With PBEsol, we obtain for CaHfRu₄Ge₄ (space group #12) (remark: doubtful: it includes the strain energy of another functional's geometry) a formation energy of -0.42 eV/atom. With LDA, we obtain for A15 Cr₃Si a formation energy of -0.39 eV/atom. As measured, it has a formation enthalpy of -33 kcal/mol, or -0.358 eV/atom (298 K). With LDA, we obtain for VCuI₂F (space group #10) (remark: doubtful: it includes the strain energy of another functional's geometry) a formation energy of -0.81 eV/atom. With PBE, we obtain for PbCdS₂ (space group #156) a formation energy of -0.49 eV/atom. With r2SCAN+D3(BJ), we obtain for Ba2AlTaO6 (space group Fm-3m) (started as C2/m) a formation energy of -3.35 eV/atom. With LDA, we obtain for Ti2RuCu (space group P4mm) (remark: doubtful: it includes the strain energy of another functional's geometry) a formation energy of -0.21 eV/atom. Calculations on NiAs-type NiS with PBE yield a formation energy of -0.27 eV/atom. Experimentally, it has a formation enthalpy of -92.8 kJ/mol (NiAs type, 298 K). With r2SCAN, we obtain for V₆AlSiC₄ (space group #187) (remark: doubtful: it includes the strain energy of another functional's geometry) a formation energy of -0.62 eV/atom. With PBEsol, we obtain for TaVO₅ (space group #8) a formation energy of -2.59 eV/atom. With SevenNet-0 (machine-learned potential), we obtain for In₂Ga₃AlSb₆ (space group #156) a formation energy of -0.13 eV/atom. Calculations on WSnS₄ (space group #156) with r2SCAN (remark: doubtful: it includes the strain energy of another functional's geometry) yield a formation energy of -0.47 eV/atom. Calculations on In₅Sc₃N₈ (space group #35) with SevenNet-l3i5 (machine-learned potential) yield a formation energy of -0.57 eV/atom. With PBE+D3, we obtain for In₂AlP₂As (space group #156) a formation energy of -0.34 eV/atom. With PBE, we obtain for RbMg₂AsSe (space group #119) a formation energy of -0.74 eV/atom. With SevenNet-l3i5 (machine-learned potential), we obtain for LiMnAs (space group #129) a formation energy of -0.34 eV/atom. Calculations on Li₂Ga₂SiGe₃O₁₂ (space group #1) with PBE yield a formation energy of -1.95 eV/atom. Calculations on NbTiCN (space group #8) with MACE-MPA-0 (machine-learned potential) yield a formation energy of -1.08 eV/atom. Calculations on W₂SSe₃ (space group #164) with PET-OMAD-S+D3(BJ) (machine-learned potential) yield a formation energy of -0.68 eV/atom. With rev-vdW-DF2, we obtain for La₂Zn₁₇ (space group #166) (remark: doubtful: it includes the strain energy of another functional's geometry) a formation energy of -0.26 eV/atom. In experiments on it, the formation enthalpy is -473 kJ/mol (give or take 0.036, at 298 K, by solution calorimetry in tin). Calculations on Fe₂Co₄InGe (space group #166) with PBE yield a formation energy of -0.06 eV/atom. With SevenNet-0 (machine-learned potential), we obtain for LuTaO4 (space group P21/c) a formation energy of -3.32 eV/atom. Calculations on ZrTaSi2 (space group Pmc21) with PET-OMat-S (machine-learned potential) yield a formation energy of -0.68 eV/atom. Calculations on Sn₂TiS₆ (space group #12) with MS2 (remark: doubtful: it includes the strain energy of another functional's geometry) yield a formation energy of -0.77 eV/atom. With PET-MAD-S 1.6 (machine-learned potential), we obtain for HfTaV4 (space group R-3m) a formation energy of -0.03 eV/atom.